Calculated properties

In the lab, GaBiTeO6 (P312) shows a band gap of 3.49 eV (298 K, UV-vis diffuse reflectance). At the HSE06 level, GaBiTeO6 (space group P312, No. 149) shows a theoretical minimum direct energy gap of 3.74 eV. According to HSE06, Na4IrO4 (space group I4/m) has a theoretical minimum direct energy gap of 2.42 eV and a theoretical band gap with SOC of 2.28 eV. Experimentally, YNbO4 (C2/c) has an optical gap of 4.4 eV (at an unstated temperature, from Tauc plots of transmittance, on a single crystal). According to HSE06, fergusonite YNbO4 (space group C2/c) has a theoretical minimum direct energy gap of 5.30 eV. At the HSE06 level, MnCa4S5 (space group I-4, No. 82) shows a theoretical minimum direct energy gap of 3.91 eV. At the HSE06 level, S4N2 (space group P42nm) shows a theoretical minimum direct energy gap of 2.29 eV. When In2S3 (I41/amd) is measured, the band gap is 2.12 eV (powder, optical characterisation). When In2S3 (β, I41/amd) is measured, the smallest direct gap is 2.03 eV (300 K, optical). According to HSE06, In2S3 (space group R-3c, No. 167) has a theoretical minimum direct energy gap of 1.72 eV and a theoretical band gap with SOC of 1.48 eV. According to HSE06, PrKTe2 (space group R-3m, No. 166) (remark: 4f levels left out) has a theoretical minimum direct energy gap of 2.71 eV and a theoretical band gap with SOC of 1.64 eV. At the HSE06 level, MgSrB2O5 (space group P21/c, No. 14) shows a theoretical minimum direct energy gap of 6.63 eV and a theoretical band gap with SOC of 6.62 eV. At the HSE06+D3 level, (CH3NH3)2ZnCl4 (space group Cmce) shows a theoretical minimum direct energy gap of 5.14 eV, a density of 1.87 g/cm³ and an energy relative to competing phases of 56 meV/atom. In experiments on YBiO3 (defective fluorite-type cubic, Fm-3m), the smallest direct gap is 3.6 eV (film, spectroscopic ellipsometry and optical transmission). According to HSE06, YBiO3 (space group R3c) has a theoretical minimum direct energy gap of 4.46 eV and a theoretical band gap with SOC of 3.72 eV. According to r2SCAN, BeGeP2 (space group I-42d) has a theoretical minimum direct energy gap of 1.54 eV. Experiment gives SrS (NaCl type, Fm-3m) a smallest direct gap of 4.83 eV (single crystal, 2 K, direct gap at X point). According to r2SCAN, SrS (space group Pm-3m) has a theoretical minimum direct energy gap of 2.41 eV.